Computed values

rVV10 predicts that As4Se3 (Pnma) (remark: without LO-TO splitting) has an ω_max(Γ) of 250 1/cm. r²SCAN gives K2GeBr4 (C2/m, monoclinic) (-0.5% biaxial strain in the (001) plane) (remark: without LO-TO splitting) an ω_max(Γ) of 151 1/cm. PET-MAD-S 1.6 (machine-learned potential) gives MgZnSn (P6_3mc, hexagonal) (remark: without LO-TO splitting) an ω_max(Γ) of 206 1/cm. r²SCAN predicts that ScCdPd4 (F-43m, cubic) (remark: without LO-TO splitting) has an ω_max(Γ) of 316 1/cm. PBEsol gives Zr6CSb (R-3, rhombohedral) (remark: without LO-TO splitting) an ω_max(Γ) of 609 1/cm. HISS gives TiNbVBi (I4/mmm, tetragonal) (remark: without LO-TO splitting) an ω_max(Γ) of 268 1/cm. r2SCAN+D4 gives Sr2P2O7 (C2/m, monoclinic) (+1.12% shear strain between [001] and [010]) (remark: without LO-TO splitting) an ω_max(Γ) of 1107 1/cm. HSE06 predicts that BaSrSi4 (F-43m, cubic) (remark: without LO-TO splitting) has an ω_max(Γ) of 418 1/cm. PBEsol gives Y3Zn2Si (P4/mmm, tetragonal) (remark: without LO-TO splitting) an ω_max(Γ) of 259 1/cm. PBEsol predicts that In3AlN2As2 (Cm, monoclinic) (remark: without LO-TO splitting) has an ω_max(Γ) of 604 1/cm. PBEsol predicts that BeHF (I2_12_12_1, orthorhombic) (-3% biaxial strain in the (100) plane) (remark: without LO-TO splitting) has an ω_max(Γ) of 2003 1/cm. PBEsol gives La2RuGaSb (P4/mmm, tetragonal) (remark: without LO-TO splitting) an ω_max(Γ) of 339 1/cm. MACE-MPA-0 (machine-learned potential) predicts that In2ZnGeN4 (Pm, monoclinic) (on the lattice of In2ZnSnN4) (remark: without LO-TO splitting) has an ω_max(Γ) of 590 1/cm. rVV10 predicts that ZrS2 (R-3m) (remark: without LO-TO splitting) has an ω_max(Γ) of 332 1/cm. Experimentally, ZrS2 (P-3m1) has a highest zone-centre phonon of 335 cm⁻¹ (Raman at room temperature). PBEsol predicts that Ba2Au (R-3m, rhombohedral) (remark: without LO-TO splitting) has an ω_max(Γ) of 88 1/cm. PBEsol predicts that TlAsSe2 (R3m, rhombohedral) (remark: without LO-TO splitting) has an ω_max(Γ) of 205 1/cm. HSE06 gives Sr2MnSnO6 (I4/m) (+2.4% biaxial strain in the (001) plane) (remark: without LO-TO splitting) an ω_max(Γ) of 786 1/cm. PET-MAD-S 1.6 (machine-learned potential) predicts that TaTiGe2Si2 (Amm2, orthorhombic) (remark: without LO-TO splitting) has an ω_max(Γ) of 298 1/cm. PBEsol predicts that Cs2LaBiS4 (P2/m, monoclinic) (remark: without LO-TO splitting) has an ω_max(Γ) of 252 1/cm. LDA gives Y2Se3 (C2/m, monoclinic) (remark: without LO-TO splitting) an ω_max(Γ) of 226 1/cm. PBEsol predicts that Al2Cu (Pmmm) (remark: without LO-TO splitting) has an ω_max(Γ) of 323 1/cm. r²SCAN gives CdPtF6 (R-3, rhombohedral) (remark: without LO-TO splitting) an ω_max(Γ) of 613 1/cm. PET-MAD-S 1.6 (machine-learned potential) predicts that GePbS4 (I-4, tetragonal) (remark: without LO-TO splitting) has an ω_max(Γ) of 384 1/cm. PET-MAD-S 1.6 (machine-learned potential) gives ScZrN (P-6m2, hexagonal) (+0.75% biaxial strain in the (11-20) plane) (remark: without LO-TO splitting) an ω_max(Γ) of 540 1/cm. PBEsol predicts that Au2GaAlO4 (Pnnm, orthorhombic) (remark: without LO-TO splitting) has an ω_max(Γ) of 713 1/cm. PBEsol gives Cd5PbSe4Te2 (P3m1, trigonal) (remark: without LO-TO splitting) an ω_max(Γ) of 190 1/cm. HSE06 predicts that Ba3Ca2Bi2O2 (P-4m2) (remark: without LO-TO splitting) has an ω_max(Γ) of 372 1/cm. PBEsol+SOC predicts that In2Al2AsP3 (P3m1, trigonal) (remark: without LO-TO splitting) has an ω_max(Γ) of 430 1/cm. PBEsol predicts that Ir2NiPt2 (R-3m) (remark: without LO-TO splitting) has an ω_max(Γ) of 257 1/cm. r²SCAN gives CsY2TlTe4 (P-6m2) (remark: without LO-TO splitting) an ω_max(Γ) of 191 1/cm. PET-MAD-S 1.6 (machine-learned potential) predicts that Li3SbSe3S (Cm, monoclinic) (remark: without LO-TO splitting) has an ω_max(Γ) of 384 1/cm. PET-OMAD-S (machine-learned potential) gives Ba2NCl (R-3m) (remark: without LO-TO splitting) an ω_max(Γ) of 307 1/cm.